Computed values

compound, symmetry, system, theory, remark, result, lab value
KNbSe2, P63/mmc, -, DFT-LDA, -, calculated band gap 0.71 eV, -
W4PtGaS8, F-43m, -, r2SCAN-L, "doubtful: the average over energy may be far from the value at the Fermi level itself, and can even change the other way", density of states within about 0.4 eV of the Fermi level 0.451 states/eV per atom, -
Mg7Zn, P-6m2, -, DFT-LDA, doubtful, density of states within about 0.2 eV of the Fermi level 0.296 states/eV per atom, -
MnIr4Al5, P4/mmm, -, r2SCAN meta-GGA, -, density of states within about 0.2 eV of the Fermi level 0.238 states/eV per atom; spin polarisation near the Fermi level -19.55 %; largest spin moment on one atom 2.487 μB, -
MgCd3Zn2S6, P3m1, -, DSH, -, calculated band gap 3.04 eV, -
Hf6GeAs2, P3, -, r2SCAN meta-GGA, -, volume 19.1 Å³/atom, -
ordered Sr0.5Ca0.5As2O4, Cm, -, DFT-LDA, -, calculated band gap 3.33 eV, -
MnFeCo4Ga2, R3m, "50% unlike-species pairs, R3m ordering", GGA-PBEsol, -, net magnetic moment 1.13 μB/atom, -
Mg2LaZnSb3, P63/mmc, -, PET-OMAD-S+D3(BJ) (machine-learned potential), -, lowest optical phonon at the zone centre (negative if imaginary) -48.12 cm⁻¹, -
Ti5Co4Ag, P4/mmm, +1% uniaxial strain along [110], GGA-PBEsol, -, volume 13.4 Å³/atom, -
beta-Ta2N, -, -, HSE06 hybrid DFT, -, density of states within about 0.2 eV of the Fermi level 0.259 states/eV per atom, -
Pd3Au2Al, Cmmm, -, GGA-PBEsol, -, density of states within about 0.4 eV of the Fermi level 0.301 states/eV per atom, -
La2TaNbN4O2, Pm, on the lattice of Y2TaNbN4O2, GGA-PBEsol, -, hole mass (harmonic mean over directions) 1.176 m_e, -
Y2Sc2O, P4/mmm, -, r2SCAN meta-GGA, -, volume 22.0 Å³/atom, -
FeIr2, C2/m, FM configuration, DFT-LDA, -, calculated band gap 0.00 eV, -
Rh7In, Fm-3m, -, r2SCAN meta-GGA, -, density of states within about 0.2 eV of the Fermi level 1.015 states/eV per atom, -
CeSn, I41/amd, -, HSE03, "doubtful: the run may have ended in a false, metastable or unconverged electronic or spin state", density of states within about 0.2 eV of the Fermi level 1.639 states/eV per atom; spin polarisation near the Fermi level 67.36 %; largest spin moment on one atom 0.992 μB, -
TiMnTe4, C2/m, at 4 GPa, optB88-vdW, -, net magnetic moment 0.53 μB/atom, -
CaGaAsO, P63mc, -, HSE06 hybrid DFT, -, mean electron effective mass 0.28 m_e, -
BaCuTe2, P4/nmm, "(001) biaxial strain, ε = +0.5%", r2SCAN meta-GGA, -, strain normal to the (001) plane -0.317 %, -
TiHfCr, Imma, -, r2SCAN meta-GGA, -, density 9.309 g/cm³; mean distance to the nearest neighbour 2.653 Å; lattice constant a 4.934 Å; lattice constant b 5.638 Å; lattice constant c 7.139 Å; mean distance from the Hf site to its 16 nearest neighbours 3.091 Å, -
Pr2Zr2O5S2, I4/mmm, -, MS-PBEl, -, largest spin moment on one atom 1.901 μB, -
LiSr2RuO6, I4/m, -, HSE06 hybrid DFT, -, formation energy -1.78 eV/atom, -
Cu2CdGeSeS3, P1, P1 order with 50% unlike pairs, BLYP, -, calculated band gap 0.26 eV, -
ZnSiO3, Amm2, -, SOGGA, -, lowest optical phonon at the zone centre (negative if imaginary) 71.57 cm⁻¹; mean electronic relative permittivity 2.917; long-wavelength refractive index (mean over directions) 1.708, ZnSiO3 (amorphous): refractive index = 1.65 (at 589 nm)
Hf2CrRh, P4/mmm, keeping the Ti2CrRh lattice, GGA-PBEsol, -, density of states within about 0.2 eV of the Fermi level 0.716 states/eV per atom; mean Fermi velocity 3.584 10⁵ m/s, -
AgCuInGaSe4, I-4, "(100) biaxial strain, ε = +1%", HSE06 hybrid DFT, -, "calculated smallest direct gap 1.058 eV; energy relative to the unstrained cell 0.912 meV/atom; mean in-plane stress, positive in tension 0.618 GPa", -
B2 TiRu, Pm-3m, uniaxial [111] strain of -0.5%, HSE06 hybrid DFT, -, volume 14.2 Å³/atom, unstrained TiRu (Pm-3m): volume = 14.47 Å³/atom (diffraction)
C6H12N2S4, P-1, at a pressure of 2 GPa, r2SCAN+D3(BJ), -, longest distance from H to its first shell of neighbours 1.090 Å; change in volume -8.707 %, -
Ag2In4BiSbSe4, C222, -, DFT-LDA, -, volume 29.5 Å³/atom, -
FeNi3Si2, P-6m2, -, MACE-MPA-0 (machine-learned potential), -, volume 11.0 Å³/atom, -
L11 PtCu, R-3m, -0.8% biaxial strain in the (10-10) plane, r2SCAN meta-GGA, -, volume 13.5 Å³/atom, -